tetragonal Fe3W (P4/mmm); PBEsol+SOC; DOS within ~0.2 eV of EF: 0.732 states/eV per atom; largest local spin magnetic moment μ_spin: 2.553 Bohr magnetons; highest atom-resolved orbital moment mL in absolute value: 0.074 Bohr magnetons
tetragonal PbCd3S3Se (P4/mmm); LAK; DOS within ~0.2 eV of EF: 0.085 states/eV per atom
Mn2CoS2O4 (Cm), +0.8% uniaxial strain along [010]; rVV10; DOS within ~0.2 eV of EF: 0.414 states/eV per atom; largest local spin magnetic moment μ_spin: 2.610 Bohr magnetons; strain energy Es: 0.251 meV atom⁻¹; uniaxial tensile stress (negative in compression): 0.895 GPa
CaIrSn2 (Cmcm); r2SCAN; DOS within ~0.2 eV of EF: 0.348 states/eV per atom
L12 TaCo3 (Pm-3m), +3% uniaxial strain along [111]; LAK; DOS within ~0.2 eV of EF: 0.615 states/eV per atom; avg. Fermi velocity vF: 3.003 10⁵ m/s
orthorhombic PbNi2Co2U (Imm2); AM05 (remark: doubtful: the average over energy may be far from the value at the Fermi level itself, and can even change the other way); DOS within ~0.2 eV of EF: 1.293 states/eV per atom
BaPdSn2 (Cmcm); WC; DOS within ~0.2 eV of EF: 0.543 states/eV per atom
tetragonal IrRu5 (P4/mmm); PBEsol; DOS within ~0.2 eV of EF: 0.977 states/eV per atom
trigonal AlScSi2 (P-3m1), fixed LaAlSi2 cell; PBEsol+SOC (remark: doubtful); DOS within ~0.2 eV of EF: 0.386 states/eV per atom
monoclinic Ru2Ca2N3 (C2/m); r2SCAN; DOS within ~0.2 eV of EF: 0.635 states/eV per atom
tetragonal ordered GaTe0.5S0.5 (P4/mmm), under 3 GPa pressure; rSCAN (remark: doubtful); DOS within ~0.2 eV of EF: 0.316 states/eV per atom
orthorhombic NiV2Ta3 (Cmmm); PBEsol; DOS within ~0.2 eV of EF: 1.165 states/eV per atom
tetragonal LuLaP2 (P4/mmm); SCAN; DOS within ~0.2 eV of EF: 0.059 states/eV per atom
orthorhombic Ag5Ni (Cmmm); PBEsol; DOS within ~0.2 eV of EF: 0.365 states/eV per atom; G_VRH: 38.21 GPa; Young's modulus (Voigt–Reuss–Hill average): 104.5 GPa; Poisson's ratio (Voigt–Reuss–Hill average): 0.367; speed of sound (longitudinal, polycrystalline): 4.142 km s⁻¹; transverse wave speed cT in a polycrystalline solid: 1.897 km s⁻¹
rhombohedral tin monophosphide (R-3m); rev-vdW-DF2; DOS within ~0.2 eV of EF: 0.089 states/eV per atom; G_VRH: 20.35 GPa; Young's modulus (Voigt–Reuss–Hill average): 51.51 GPa; elastic stiffness c11: 94.00 GPa; elastic stiffness c12: 27.42 GPa; elastic stiffness c13: 14.32 GPa
tetragonal Pt8V (I4/mmm); rSCAN; DOS within ~0.2 eV of EF: 1.001 states/eV per atom
MnP-type NiSi (Pnma), +5.4% shear strain between [001] and [100]; LAK; DOS within ~0.2 eV of EF: 0.264 states/eV per atom
rhombohedral Pd3IrY2 (R-3m), under 8 GPa pressure; HSE06; DOS within ~0.2 eV of EF: 0.604 states/eV per atom
orthorhombic uranium digermanide (Cmmm); r²SCAN+SOC; DOS within ~0.2 eV of EF: 0.922 states/eV per atom; largest local spin magnetic moment μ_spin: 1.893 Bohr magnetons; highest atom-resolved orbital moment mL in absolute value: 1.109 Bohr magnetons; vs measured: ordered moment = 1.5 μB (orthorhombic, single crystal, for U)
Lu5BiS4 (Immm); r²SCAN+SOC; DOS within ~0.2 eV of EF: 0.394 states/eV per atom
trigonal Pt2SnS2Se4 (P-3m1); rev-vdW-DF2; DOS within ~0.2 eV of EF: 0.154 states/eV per atom
tetragonal Al4Cu5 (I4/mmm); WC; DOS within ~0.2 eV of EF: 0.332 states/eV per atom
orthorhombic Ni2PdCo3Fe2 (Cmmm); HSE06; DOS within ~0.2 eV of EF: 0.303 states/eV per atom; spin polarization near the Fermi level: -31.91 %; largest local spin magnetic moment μ_spin: 3.326 Bohr magnetons
monoclinic ordered TiSi0.5Ge0.5 (C2/m), biaxially strained by +0.5% in the (100) plane; WC; DOS within ~0.2 eV of EF: 0.566 states/eV per atom
tetragonal SnAuCu (I4/mmm), biaxially strained by +2% in the (001) plane; v2-sregTM; DOS within ~0.2 eV of EF: 0.319 states/eV per atom
monoclinic CoPd2NbSi4 (Pm), fixed ZrPd2CoSi4 cell; OFR2; DOS within ~0.2 eV of EF: 0.355 states/eV per atom
tetragonal Ni3Pt2Mo3Mn2 (P4/mmm); v2-sregTM; DOS within ~0.2 eV of EF: 0.770 states/eV per atom; spin polarization near the Fermi level: -6.00 %; largest local spin magnetic moment μ_spin: 3.467 Bohr magnetons
tetragonal Ta4N5 (I4/m), ε_[100] = -3%, uniaxial; PBEsol; DOS within ~0.2 eV of EF: 0.170 states/eV per atom; strain energy Es: 17.87 meV atom⁻¹; uniaxial tensile stress (negative in compression): -17.47 GPa
trigonal In2CuNi2 (P3m1); r2SCAN; DOS within ~0.2 eV of EF: 0.563 states/eV per atom; G_VRH: 38.46 GPa; Young's modulus (Voigt–Reuss–Hill average): 104.2 GPa; elastic stiffness c11: 181.9 GPa; elastic stiffness c12: 108.6 GPa; elastic stiffness c13: 65.62 GPa
rhombohedral SnCd4Se2Te3 (R-3m), fixed Pb4SnSe2Te3 cell; PBEsol (remark: doubtful); DOS within ~0.2 eV of EF: 0.320 states/eV per atom
rhombohedral Be2Sn3Se3Te2 (R3m), under 4 GPa pressure; PBEsol; DOS within ~0.2 eV of EF: 0.249 states/eV per atom
trigonal TiSnSe2Te2 (P3m1), under 1.5 GPa pressure; r²SCAN+rVV10; DOS within ~0.2 eV of EF: 0.276 states/eV per atom